Simulation summary

YAu2 (space group I4/mmm) / HSEsol / lattice constant a: 3.683 Å / lattice constant c: 8.936 Å [expt.: a = 3.691, c = 8.959 Å (MoSi2 type)]
willemite (zinc silicate) / HSEsol / volume: 12.2 Å³ per atom [expt.: volume = 12.46 Å³/atom (diffraction)]